1. CaTm2Te4 (space group P2/m): HSE06 (remark: 4f levels left out) calculated E_gap 1.2 eV
2. Mn6Co5Ga (space group No. 156): r2SCAN calculated E_gap 0.0 eV
3. YPd5Al2 (space group No. 139): r2SCAN calculated E_gap 0.0 eV
4. Cd2Zn2Te3Se (space group C2): r2SCAN calculated E_gap 1.3 eV
5. Zn2TeI3 (space group No. 14): HSE06 calculated E_gap 2.8 eV
6. CeTi2O5 (space group No. 59): HSE06 calculated E_gap 1.9 eV
7. PdGeS (space group No. 29): DD-RSH-CAM with spin-orbit coupling calculated E_gap 0.3 eV
8. CdAlSbSe (space group No. 29): HSE06 calculated E_gap 1.8 eV
9. Sr2(O2)F2 (space group C2/m): HSE06 calculated E_gap 5.5 eV
10. Tb2Hf2O7 pyrochlore: r2SCAN (remark: 4f levels left out) calculated E_gap 3.8 eV
11. Ni2V4O9 (space group No. 9): HSE06 calculated E_gap 1.1 eV
12. Sb6O8Se (space group No. 148): HSE06 calculated E_gap 2.8 eV
13. Ba7MnNb4V4O24 (space group No. 5): HSE06 calculated E_gap 2.5 eV
14. tetragonal Pb3O4: G0W0 with spin-orbit coupling calculated E_gap 2.5 eV; vs measured: band gap = 2.14 eV (red lead)
15. Li2ZnF4 (space group No. 12): HSE06 calculated E_gap 7.6 eV
16. Ca4Sb2Te (space group No. 227): r²SCAN+rVV10 calculated E_gap 1.4 eV
17. Hf5Pb3B (space group P63/mcm): r2SCAN calculated E_gap 0.0 eV
18. Rb2SnAs2 (space group No. 72): HSE06 calculated E_gap 1.6 eV
19. YCrTeO6 (space group P-31c): HSE06 calculated E_gap 4.6 eV
20. GaAl7O12 (space group No. 148), start: r²SCAN: GW (G₀W₀@r²SCAN) calculated E_gap 8.9 eV
21. Ag2CdSnSeS3 (space group Cm): HSE06 calculated E_gap 1.1 eV
22. MgZn3O4 (space group No. 221): HSE06 calculated E_gap 3.0 eV; vs measured: Mg0.25Zn0.75O (alloy, wurtzite, P63mc): band gap = 3.8 eV (film, 300 K, optical absorption)
23. chalcopyrite MgSnP2: evGW0 calculated E_gap 2.4 eV
24. Mg7WBe8Si16P32 (space group No. 82): HSE06 calculated E_gap 0.8 eV